DFT results

formula & symmetry & case & functional & remark & result & lab value \\
\hline
rhombohedral Cs$_4$PbBr$_6$ & - & based on the r²SCAN-rVV10 crystal structure & r²SCAN+rVV10 with independent particles and HSE06's gap, where absorption reaches 1 per μm & - & calculated optical gap 4.78 eV & optical gap 3.6 eV (powder, 295 K, diffuse reflectance) \\
RbAg$_2$SbS$_4$ & P3$_2$21 & based on the r²SCAN-rVV10 crystal structure & HSE06 with spin-orbit coupling & - & calculated electronic band gap 1.7 eV & - \\
Th3P4-type Nd$_3$Te$_4$ & - & - & SCAN & - & volume 31 Å^3/atom & volume 29.95 Å³/atom (diffraction) \\
matlockite-type BiOBr & - & - & SCAN & - & calculated direct band gap 2.74 eV & smallest direct gap 3.0 eV (293 K, optical absorption) \\
ZrB$_{12}$ & Fm-3m & - & PBEsol & - & lattice parameter along the a axis 7.365 angstrom & a = 7.407 Å (cubic UB12 type, single crystal, X-ray diffraction) \\
Heusler Ni2HfAl & Fm-3m & - & LDA & - & lattice parameter along the a axis 5.962 angstrom & a = 6.08 Å \\
HgCl$_2$ & Pnma & - & vdW-DF3-opt2 & - & ΔH$_f$ -0.8 eV/atom & formation enthalpy -224.3 kJ/mol (orthorhombic) \\
Ag$_5$SbS$_4$ & Cmc2$_1$ & - & PBE & - & calculated electronic band gap 0.5 eV & band gap 1.62 eV (stephanite, powder, diffuse reflectance spectroscopy) \\
AgPd(IO$_3$)$_3$ & P-1 & - & HSE06 & it relaxed far from the starting structure & volume 17 Å^3/atom & volume 15.61 Å³/atom (173 K, diffraction) \\
double hexagonal close-packed La & - & - & vdW-DF3-opt2 & - & spin moment at the La site 0.00 μ_B & - \\
SiP2O7 & Pa-3 & - & BLYP & - & ΔH$_f$ -2.2 eV/atom & - \\
RbCu2VS4 & Ama2 & - & HSE06 & - & calculated direct band gap 2.27 eV & band gap 1.45 eV (optical measurement) \\